Calculated properties

## La2IrAgAl in P21/m
DFT-r2SCAN results
bulk modulus K: 59 GPa

## N1 Sc2 in I41/amd
DFT-r2SCAN results
bulk modulus K: 120 GPa

## Ag1 Cu1 Y1 in C2/m
DFT-r2SCAN results
bulk modulus K: 87 GPa

## Ag2HfSn in P4/mmm
DFT-r2SCAN results
bulk modulus K: 107 GPa

## Ca1 F9 Fe3 in P21/m
r2SCAN+U results
bulk modulus K: 70 GPa

## ordered Ba0.5Sr0.5Sn0.5Ge0.5 in Amm2
DFT-r2SCAN results
bulk modulus K: 34 GPa

## C10H14N3NaO5S in P-1
r2SCAN+rVV10 results
bulk modulus K: 22 GPa

## Ga1 In2 Ti3 in Cmmm
DFT-r2SCAN results
bulk modulus K: 100 GPa

## Al4 Sc5 Zr1 in P4/mmm
DFT-r2SCAN results
bulk modulus K: 79 GPa

## As1 Na1 Te2 Zr2 in R-3m
r2SCAN+rVV10 results
bulk modulus K: 60 GPa

## scheelite-type YAsO4 in I41/a
DFT-r2SCAN results
bulk modulus K: 159 GPa
experiment: bulk modulus 149 GPa (powder, 295 K, synchrotron XRD in a diamond-anvil cell)

## cubic zirconium pyrophosphate in Pa-3
DFT-r2SCAN results
bulk modulus K: 137 GPa
experiment: bulk modulus 60 GPa (ceramic, about 96% dense, pressureless sintered)

## Al1 La3 Zn2 in P-3m1
DFT-r2SCAN results
bulk modulus K: 48 GPa

## Ir1 Mg1 Rh2 in Imm2
DFT-r2SCAN results
bulk modulus K: 224 GPa

## La4 Ru1 Sn3 in Pmm2
DFT-r2SCAN results
bulk modulus K: 56 GPa

## Ba1 Bi1 Pt1 in P-6m2
r2SCAN+rVV10 results
bulk modulus K: 57 GPa